crystal & space group & system & theory & volume [Å³/atom] & observed \\
\hline
Ga$_2$ZnSeSTe$_2$ & P1, #1 & -1% biaxial strain parallel to (100) & r2SCAN & 26 & - \\
MoNb$_3$C$_2$N$_2$ & P4/mmm, no. 123 & - & r²SCAN+SOC & 11 & - \\
BiSBr & P2$_1$/m, no. 11 & biaxially strained by +0.8% in the (100) plane & rVV10 & 31 & unstrained BiSBr (Pnma): volume = 26.00 Å³/atom (diffraction) \\
InAlBAs3 & P3m1 & - & r2SCAN & 22 & - \\